Calculated properties

## CdMgTe₃Zn (Imm2)
DFT (PBE) results
atomic volume: 33.1 Å³ per atom

## alpha′-Ag3In (Pm-3m)
DFT (PBEsol) results
a-axis length: 4.135 Å
volumetric mass density: 10.30 g cm⁻³
mean nearest-neighbour distance: 2.924 Å
min. internuclear distance: 2.924 Å
observed: a = 4.144 Å (diffraction)